formula & space group & system & functional & remark & result & measured \\
\hline
Zn2MnPN4 & Fmm2 & Al(Zn), 1 in 8 & r2SCAN+rVV10 & doubtful & net spin magnetic moment per cell 0.001 μB; largest on-site spin moment 3.651 μB & - \\
Sn5GeSi6N16 & P1 & - & r2SCAN & - & electron effective mass 0.35 m₀ & - \\
Ag2CuAl2 & R-3m & - & PBEsol & - & volume 15.2 Å^3/atom & - \\
FeCo3 & I4/mmm & (100) surface, 8.7 Å film & HSE06 & doubtful: it includes the strain energy of another functional's geometry & specific surface energy 1.87 J m⁻² & - \\
Zr2Si & I4/mcm & Na substituting for Si, 1 in 8 & HISS & - & density of electronic states g(E) within roughly 0.4 eV on either side of the Fermi level 0.384 states/eV per atom & - \\
Rb2SnTe5 & Fmmm & I(Te) (6-fold site), 1 in 20 & optB86b-vdW & - & calculated HOMO-LUMO energy gap ΔEHL 0.000 eV & - \\
BaNiRuGe2 & I-4m2 & Fe(Ru), 1 in 5 & optB88-vdW & - & density of electronic states g(E) within roughly 0.4 eV on either side of the Fermi level 0.442 states/eV per atom & - \\
MnPd5S & P4/mmm & vanadium replacing manganese, 1 in 4 & r2SCAN+rVV10 & - & energy of substitution 0.69 eV & - \\
CaInAs & P4/nmm & - & r2SCAN+SOC & - & calculated bandgap 0.00 eV & - \\
Ca2SnO4 & I4/mmm & - & SevenNet-l3i5 (machine-learned potential) & - & volume 14.2 Å^3/atom & Ca2SnO4 (Pbam): volume 13.02 Å³/atom (diffraction) \\
InGa3As3Sb & R3m & neutral V(Sb), 32-atom cell & PBEsol & - & density of electronic states g(E) within roughly 0.4 eV on either side of the Fermi level 0.145 states/eV per atom & - \\
BaWO4 & C2/c & Ni(W), 1 in 4 & r2SCAN+rVV10 & - & net spin magnetic moment per cell 4 μB; largest on-site spin moment 1.540 μB & - \\
CaPd4Ga2Al & R-3m & neutral V(Ga), 32-atom cell, from the pure elements & r2SCAN & doubtful & formation energy 2.07 eV & - \\
Mg5Pt3 & P-1 & - & SOGGA & - & density of electronic states g(E) within roughly 0.4 eV on either side of the Fermi level 0.352 states/eV per atom & - \\
ThNiAl & P-62m & (10-10) face, 18.0 Å film & MGGAC & - & calculated bandgap 0.00 eV & - \\
Ta3Cu2Al3 & P3m1 & (11-20) surface, 8.7 Å film & r2SCAN & - & density of electronic states g(E) within roughly 0.2 eV on either side of the Fermi level 0.538 states/eV per atom & - \\